type IV KGdP4O12: calculated and measured properties

Volume: calculated: r²SCAN 13.47 Å³/atom | expt.: 13.55 Å³/atom (293 K, diffraction)